Q: What does EAM (force field) give for ordered W0.5Mo0.5Al5 (P312, #149) (-1% uniaxial strain along [11-20])?
A: The mean atomic volume is 16.9 A^3/atom.

Task: estimate the SevenNet-l3i5 (machine-learned potential) result for Al3SbAs2O12 (C2, #5).
Answer: mean atomic volume 15.0 A^3/atom

Q: What does LDA give for GeSb2Te4 (R3m)?
A: The mean atomic volume is 29.8 A^3/atom.

Q: What does PBEsol give for BaPb2As2O8 (P1, #1) (-1% biaxial strain in the (010) plane)?
A: The mean atomic volume is 15.1 A^3/atom.

Q: What does LDA give for Cu2PbO2 (C2/c, #15) (-1.5% biaxial strain in the (010) plane)?
A: The mean atomic volume is 13.9 A^3/atom.
Experiment gives unstrained Cu2PbO2 (C2/c) a volume of 15.08 Å³/atom (diffraction).

Q: What does SevenNet-l3i5 (machine-learned potential) give for half-Heusler MgPtSb?
A: The mean atomic volume is 21.4 A^3/atom.

Q: What does vdW-DF-cx give for NaCl-type yttrium monoselenide (at 3 GPa)?
A: The mean atomic volume is 22.7 A^3/atom.
Measurements on YSe (Fm-3m) at ambient pressure find a volume of 23.76 Å³/atom (diffraction).

Task: estimate the PET-OMat-S (machine-learned potential) result for GeSc2S4 (I-4m2).
Answer: mean atomic volume 20.9 A^3/atom